Calculated properties

With r2SCAN meta-GGA, we obtain for TiO(SO<sub>4</sub>) (space group Pnma) a hole self-trapping energy of 0.637 eV and a depth of the self-trapped hole's level of 1.64 eV. Calculations on a neutral O vacancy (Vac<sub>O</sub>) in Mn<sub>2</sub>VO<sub>3</sub>(PO<sub>4</sub>) (space group Cm) with r2SCAN+U yield a change of the net moment by a vacancy of 2 μB. With r2SCAN meta-GGA, we obtain for Sr(N<sub>3</sub>)<sub>2</sub> (space group Fddd) a density of 2.73 g/cm³, an energy above competing phases of 60 meV/atom and a cohesive energy of 4.59 eV/atom. In the lab, it shows a density of 2.73 g/cm³. Calculations on Zr<sub>4</sub>Co<sub>7</sub>Ge<sub>6</sub> (space group Im-3m) with r2SCAN meta-GGA yield a shear modulus of 107 GPa and a Young's modulus of 263 GPa. Calculations on sudburyite (PdSb) with r2SCAN meta-GGA yield a volume of 20.6 Å³ per atom. When PdSb (P63/mmc) is measured, the volume is 20.10 Å³/atom (diffraction). Calculations on the (010) surface of Zr3BiN (space group Cmcm) with r2SCAN meta-GGA yield a surface energy of 1.04 J/m². With r2SCAN+rVV10, we obtain for K4ZrO4 (space group P-1) a density of 2.87 g/cm³, an energy above competing phases of -44 meV/atom and a cohesive energy of 4.62 eV/atom. Calculations on Sr<sub>2</sub>AgCd (space group Amm2) with r2SCAN+rVV10 yield a density of 4.98 g/cm³, an energy above competing phases of 21 meV/atom, a cohesive energy of 2.37 eV/atom and a states at Fermi level of 0.69 per eV per atom.